DFT results

Al6P5As [No. 156], at 1 GPa | r2SCAN | lowest optical-branch frequency at the BZ center (negative for an imaginary mode) 59.80 cm⁻¹ | isotropic average of the lattice thermal conductivity tensor at 300 K 59.87 W/(m·K) | lattice thermal conductivity perpendicular to the c axis at 300 K 73.07 W/(m·K) | mean phonon thermal conductivity κ_ph at 300 K, excluding phonon-isotope scattering 59.87 W/(m·K)
TaWGeSi3 [No. 99] | PBEsol | lowest optical-branch frequency at the BZ center (negative for an imaginary mode) 136.5 cm⁻¹ | phonon-limited basal-plane resistivity at 300 K 11.23 micro-ohm cm | ρ_c (phonon-limited, 300 K) 39.81 micro-ohm cm | λ 0.186 | electron mean free path at 300 K 14.95 nm
VSe [P-6m2] | PBEsol+DMFT | largest persistent d-electron local moment in the paramagnet 0.559 Bohr magnetons | largest instantaneous d-shell magnetic moment 2.045 Bohr magnetons | QP mass enhancement 1.553
ordered In0.6Al0.4P [No. 44] | HSE06 | calculated energy band gap 2.28 eV; vs experiment: In0.6Al0.4P (alloy, P63mc): band gap = 2.23 eV (nanostructure, 300 K, photoluminescence)
Li2AcInSe3S [No. 8] | r2SCAN | atomic volume 24.5 Å³/atom
Cs2LiTlCl6 [No. 225], +1.5% biaxial strain in the (001) plane | r²SCAN+D3(BJ)-ATM (remark: without LO-TO splitting) | ω_max(Γ) 265 cm⁻¹
Li2TlAlSe4 [No. 82], -3% biaxial strain in the (001) plane, other dimensions held | r2SCAN | average nearest-neighbour interatomic distance 2.433 Å | d_min(Li–first shell) 2.462 Å | longest Li–neighbour distance in the first coordination sphere 2.491 Å
Ga3In2As4Sb [No. 8] | PBEsol | ΔE_f -0.21 eV atom⁻¹
Ti3Rh [No. 223], on the lattice of Ti3Au | vdW-DF-C09 | electronic DOS in a window of about ±0.2 eV centered on the Fermi energy 1.536 states/eV per atom
A-type lanthanum sesquioxide, +2.4% biaxial strain in the (10-10) plane | HSE06 | calculated energy band gap 5.21 eV; vs experiment: unstrained La2O3 (P-3m1): band gap = 6.0 eV (approximate)
Hf3ZrC2S2 [No. 156] | PBEsol | ΔE_f -1.46 eV atom⁻¹
ordered Mg0.5Cd0.5S [No. 160] | PBEsol+D3(BJ) | atomic volume 23.3 Å³/atom